* LiCa2NS (space group P4/mmm): PET-MAD-S 1.6+D3(BJ) (machine-learned potential) lowest optical phonon at the zone centre (negative if imaginary) 87.87 cm⁻¹
* La2Al3Ga (space group Pmm2), on the lattice of La2Al3Si: DFT (r2SCAN) electron-phonon coupling constant λ 0.478, electrons' mean free path at 300 K 5.060 nm
* AlBNP (space group Pmm2): HISS+SOC volume 10.9 Å³/atom
* In2Ga2P2SbAs (space group P2): revPBE0 volume 26.0 Å³/atom
* Ag8CuNi (space group Cmmm), +3% biaxial strain in the (001) plane: MS0 (remark: doubtful) density of states within about 0.2 eV of the Fermi level 0.294 states/eV per atom
* CaSnCl4 (space group C2/m): r2SCAN+rVV10 lowest optical phonon at the zone centre (negative if imaginary) 30.61 cm⁻¹
* CaAgRhH6 (space group F-43m), +0.75% uniaxial strain along [001]: DFT-PBEsol volume 9.2 Å³/atom
* VGaRu2 (space group P4/mmm): MACE-MPA-0 (machine-learned potential) lowest optical phonon at the zone centre (negative if imaginary) 61.51 cm⁻¹
* Ca2Pd3Au (space group R-3m): hybrid DFT (HSE06) lowest optical phonon at the zone centre (negative if imaginary) 46.86 cm⁻¹
* BaCa4Mg (space group P4/mmm): DFT-PBEsol formation energy 0.00 eV/atom
* Ir2Si3 (space group P63/mmc): DFT-PBEsol density of states within about 0.2 eV of the Fermi level 0.304 states/eV per atom, shear modulus (Hill average) 61.34 GPa, Young's modulus (Hill average) 167.7 GPa, elastic constant C11 258.3 GPa, elastic constant C12 211.2 GPa, elastic constant C13 126.6 GPa
* CsAuF6 (cesium hexafluoroaurate) (space group R-3m), -0.5% biaxial strain in the (0001) plane: PBE0-1/3+SOC calculated smallest direct gap 6.485 eV, energy relative to the unstrained cell 0.083 meV/atom, mean in-plane stress, positive in tension -0.138 GPa
* MgZn3Si4As8 (space group P1): DFT (LDA) (remark: doubtful: it includes the strain energy of another functional's geometry) formation energy -0.18 eV/atom
* La3Hg2 (space group I4/mmm): HSEsol calculated band gap 0.00 eV
* SrAu2AgGe (space group Imm2): DFT (r2SCAN) calculated band gap 0.00 eV
* Ti3SbGa2N2 (space group P3m1): rev-vdW-DF2 density of states within about 0.2 eV of the Fermi level 0.538 states/eV per atom
* chalcopyrite beryllium silicon nitride: DFT (r2SCAN) lowest optical phonon at the zone centre (negative if imaginary) 456.9 cm⁻¹, mean electronic relative permittivity 4.287, long-wavelength refractive index (mean over directions) 2.071, birefringence (extraordinary less ordinary index) 0.009
* CuAg (space group P4/nmm): DFT-PBEsol formation energy 0.06 eV/atom
* MgGeP2O8 (space group C2/m): hybrid DFT (HSE06) calculated band gap 5.64 eV
* BaSrCa2O2S2 (space group P3m1): DFT-PBEsol (remark: without LO-TO splitting) highest zone-center phonon frequency 549 cm-1
* layered hexagonal MgMoN2, +1.6% uniaxial strain along [11-20]: DFT (r2SCAN) volume 9.7 Å³/atom; vs measured: unstrained MgMoN2 (P63/mmc): volume 9.68 Å³/atom (298 K, diffraction)
* W2Nb5 (space group R-3m), on the lattice of Ta2Nb5: DFT (r2SCAN) density of states within about 0.2 eV of the Fermi level 1.136 states/eV per atom
* RbAgSb2S4 (space group C2), on the lattice of RbKSb2S4: MACE-MPA-0 (machine-learned potential) (remark: doubtful: a control may not isolate what it is meant to, or may not be quite as described) lowest optical phonon at the zone centre (negative if imaginary) -70.46 cm⁻¹
* In2S2Te (space group I41md): hybrid DFT (HSE06) calculated band gap 2.48 eV